Formula, Symmetry, System, Method, Remark, Result, experimental value
HfO2, Pca21, "(100) surface, 7.9 Å film", PBE0@PBE, -, calculated band gap 6.62 eV, bulk HfO2 (phase not stated): band gap = 5.5 eV
tetragonal ScSn2, I41/amd, "Hf(Sc), with 25% hafnium", PBE, -, lattice constant a 4.249 Å; lattice constant c 31.42 Å; mean distance from the doped site to its 12 nearest neighbours 3.257 Å; change in volume per atom -0.699 %, -
TaCo2Ag, P4/mmm, "V substituting for Ta, 25% V", PBE, -, lattice constant a 3.991 Å; lattice constant c 3.372 Å; mean distance from the doped site to its 12 nearest neighbours 2.647 Å; change in volume per atom -1.762 %, -
quartz-type GeO2(0001), -, 7.6 Å thick film, SevenNet-0+D3(BJ) (machine-learned potential), -, surface energy 1.01 J/m², -
β-Ge3N4(0001), -, 6.2 Å thick film, PBE+D3, -, surface energy 2.04 J/m², -
trigonal Mg2Cd2Se3Te, P3m1, -, PET-MAD-S 1.6 (machine-learned potential), -, volume 29.3 Å³ per atom, -
tetragonal ordered Hf0.5Zr0.5C(110), P4/mmm, 6.9 Å thick film, rev-vdW-DF2, -, density of states within about 0.2 eV of the Fermi level 0.191 states/eV per atom, -
tetragonal LaLuAl2O6, I-42m, -, PBE, doubtful: the cell and its end members may not have kept one structure, energy of mixing from LaAlO3 and LuAlO3 in the I4/mcm structure 9.643 meV/atom, -
rhombohedral ordered InP0.5Sb0.5, R3m, -, PBEsol, -, lowest optical phonon at the zone centre (negative if imaginary) 39.90 cm⁻¹, -
orthorhombic ScGe, Cmcm, -, PET-OMAD-S (machine-learned potential), -, formation energy -0.91 eV per atom, -
Sc3Al, -, "(111) slab, ca. 10 Å thick, outermost scandium exchanged for nickel", PBEsol, -, mean distance to the nearest neighbour 2.511 Å; height between the outermost atoms 7.125 Å; distance from a replaced site to the nearest atom of the rest of the film 2.421 Å, -
tetragonal Tl4CdOCl4, I4/mmm, "neutral V(Tl), 30 atoms per supercell, pure elements as reference", rev-vdW-DF2, -, formation energy 1.83 eV, -
monoclinic HgMg5S4Se2, Cm, -, r2SCAN, -, volume 24.3 Å³ per atom, -
trigonal SrCd2As2(0001), P-3m1, 14.7 Å thick film, PBE, -, surface energy 0.39 J/m², -
Mo, Im-3m, "(111) surface, 5.4 Å film", r2SCAN, -, work function 4.00 eV, "work function = 4.55 eV (bcc, single crystal, (111) face)"
Cd, -, "(001) slab, approximately 11 Å thick", SCAN, -, density of states within about 0.2 eV of the Fermi level 0.422 states/eV per atom, -
Bi2Sb2SeSTe4, -, ultrathin sheet, HSEsol, doubtful: it includes the strain energy of another functional's geometry, energy of mixing from BiSbSeTe2 and BiSbSTe2 as such sheets -0.110 meV/atom, -
delta-GaSe, -, "ultrathin sheet, 1 monolayer", PBE0@PBE, -, ionization energy 6.67 eV, GaSe (P-6m2): ionisation energy = 5.4 eV (ultraviolet photoemission in ultrahigh vacuum)
Mo4Se5STe2, -, ultrathin sheet, PBEsol, -, formation energy -0.61 eV per atom, -
rhombohedral ordered InP0.2Sb0.8, R3m, "Ge(Sb) (site 4 of 4), sublattice concentration 1/12", PBEsol+D3(BJ), doubtful, density of states within about 0.4 eV of the Fermi level 0.139 states/eV per atom, -
orthorhombic Pb3GeSSeTe2, Pmm2, -, PBE, -, formation energy -0.37 eV per atom, -
trigonal Ta2NbWC4, P3m1, "neutral V(W), 32-atom simulation cell", PBEsol, -, density of states within about 0.4 eV of the Fermi level 0.267 states/eV per atom, -
Ti3Zr2N5, C2/m, -, PBEsol, -, density 6.339 g/cm³; mean distance to the nearest neighbour 2.126 Å; lattice constant a 9.729 Å; lattice constant b 4.377 Å; lattice constant c 6.878 Å; β of the conventional cell 134.9 °, -
spinel CdGa2O4, Fd-3m, -, PBE0@PBE, -, calculated widest gap near the Fermi level 3.764 eV; calculated gap between filled and empty levels 3.764 eV, "band gap = 3.5 eV (powder, diffuse reflectance)"